Computed values

We ran DFT (PBEsol) on cubic TaMo in Pm-3m (at the lattice parameters of WMo) and found that its bulk modulus K is 303 GPa. When trigonal ScGaAlN3 in P3m1 is calculated with DFT (PBEsol), the formation enthalpy is -1.2 eV atom⁻¹. When tetragonal In2AlN3 in I-4m2 ([001] axis strained uniaxially by +2.4%) is calculated with DFT (PBEsol), the mean atomic volume is 14 Å^3/atom. When hexagonal TaB2 (at a pressure of 3 GPa) is calculated with DFT (PBEsol), the density of states within about 0.2 eV of the Fermi energy is 0.330 states/eV per atom, the mean Fermi speed is 8.901 10⁵ m/s, the VRH shear modulus G is 222.3 GPa, the aggregate Young's modulus Y (VRH) is 545.2 GPa, the single-crystal elastic constant C11 is 654.6 GPa and the single-crystal elastic constant C12 is 149.1 GPa. In the lab, TaB2 (P6/mmm) at ambient pressure shows a shear modulus of 228 GPa (powder) and a Young's modulus of 550 GPa. We ran DFT (PBEsol) on SrCa3S4 in Pm-3m and found that its formation enthalpy is -2.2 eV atom⁻¹. We ran LDA+SOC on AuCu3-type ScPd3 and found that its formation enthalpy is -0.9 eV atom⁻¹. We ran MACE-MPA-0 (machine-learned potential) on zinc-blende ZnS in F-43m ([110] axis strained uniaxially by +2%) and found that its mean atomic volume is 20 Å^3/atom. Measurements on unstrained ZnS (F-43m) find a volume of 19.09 Å³/atom (diffraction). When tetragonal Mg2HgSSe2 in I-4m2 is calculated with PET-OMat-S (machine-learned potential), the lowest Γ-point phonon frequency excluding acoustic modes (imaginary reported as negative) is 35.25 cm^-1. When α-cristobalite SiO2 in P41212 is calculated with PET-OMAD-S (machine-learned potential), the VRH shear modulus G is 37.88 GPa, the aggregate Young's modulus Y (VRH) is 55.64 GPa, the single-crystal elastic constant C11 is 50.62 GPa, the single-crystal elastic constant C12 is 1.75 GPa, the single-crystal elastic constant C13 is -8.36 GPa and the single-crystal elastic constant C33 is 40.25 GPa. In experiments on SiO2 (P41212), the shear modulus is 39.1 GPa (Hill average of Brillouin-scattering elastic constants), the Young's modulus is 65.17 GPa (α-cristobalite, 298 K, isotropic aggregate average from single-crystal elastic constants), the C11 is 59.4 GPa (single crystal, Brillouin scattering), the C12 is 3.8 GPa (Brillouin scattering), the C13 is -4.4 GPa (Brillouin scattering) and the C33 is 42.4 GPa (Brillouin scattering). When cubic Ta3Sn in Pm-3n is calculated with DFT (PBEsol), the density of states within about 0.4 eV of the Fermi energy is 1.020 states/eV per atom and the maximum phonon frequency at Γ (simulation cell) is 188.1 cm^-1. When tetragonal PdTi in P4/mmm (at the lattice parameters of PdCd) is calculated with DFT-LDA (remark: doubtful), the maximum atom-resolved spin moment is 0.000 Bohr magnetons. When Hf2CSn MAX phase is calculated with WC, the calculated band gap Eg is 0.0 eV. When K3LiF4 in Pm-3m is calculated with DFT (PBEsol), the crystal density is 2.466 g cm⁻³, the avg. NN distance rNN is 2.564 Å, the unit cell dimension a is 5.128 Å, the average bond length from Li to its 6 closest atoms is 2.564 Å and the average bond length from K to its 6 closest atoms is 2.564 Å. When hexagonal YB2 in P6/mmm (at the lattice parameters of ScB2) is calculated with DFT (PBE), the lowest Γ-point phonon frequency excluding acoustic modes (imaginary reported as negative) is 456.1 cm^-1. When K2S in Fm-3m is calculated with PET-MAD-S 1.6 (machine-learned potential), the mean atomic volume is 34 Å^3/atom. As measured, K2S (Fm-3m) has a volume of 33.65 Å³/atom (diffraction). We ran DFT (PBEsol) on orthorhombic TaTiMo2 in Cmm2 and found that its crystal density is 10.90 g cm⁻³, its avg. NN distance rNN is 2.684 Å, its unit cell dimension a is 3.172 Å, its b-axis lattice constant is 4.554 Å, its c is 8.872 Å and its mean distance between the titanium site and the 14 closest atoms is 2.947 Å. When tetragonal RhCuAl2 in P4/mmm is calculated with DFT (PBEsol), the calculated band gap Eg is 0.0 eV. When rhombohedral CsO3Br in R3m is calculated with DFT (PBEsol), the VRH shear modulus G is 10.59 GPa, the aggregate Young's modulus Y (VRH) is 26.59 GPa, the single-crystal elastic constant C11 is 38.58 GPa, the single-crystal elastic constant C12 is 12.47 GPa and the single-crystal elastic constant C13 is 9.86 GPa. When B1 HfN is calculated with DFT (PBEsol), the unit cell dimension a is 4.502 Å, the crystal density is 14.02 g cm⁻³, the avg. NN distance rNN is 2.251 Å, the minimum distance from N to its nearest neighbors is 2.251 Å and the distance from nitrogen to the furthest atom in its first coordination sphere is 2.251 Å. As measured, it has a = 4.51 Å (NaCl type, powder, 302 K, X-ray diffraction) and a density of 14 g/cm³ (theoretical density). When Hf2Ni in I4/mcm is calculated with MACE-MPA-0 (machine-learned potential), the mean atomic volume is 18 Å^3/atom. In the lab, Hf2Ni (I4/mcm) shows a volume of 17.95 Å³/atom (diffraction). When fcc Ir ((001) plane strained biaxially by +3%) is calculated with PET-MAD-S 1.6 (machine-learned potential), the mean atomic volume is 15 Å^3/atom. Measurements on unstrained Ir (Fm-3m) find a volume of 14.15 Å³/atom (diffraction). When bcc Ba (at a pressure of 1.5 GPa) is calculated with DFT-LDA, the bulk modulus K is 13 GPa. As measured, Ba (Im-3m) at ambient pressure has a bulk modulus of 9.3 GPa (quoted experiment). We ran DFT-LDA on trigonal ordered Sc0.5In0.5N in P3m1 and found that its mean atomic volume is 15 Å^3/atom. When cubic antiperovskite Ca3NBi (at the lattice parameters of Ca3NSb) is calculated with DFT (PBEsol), the avg. NN distance rNN is 2.605 Å and the mean distance between the bismuth site and the 12 closest atoms is 3.402 Å.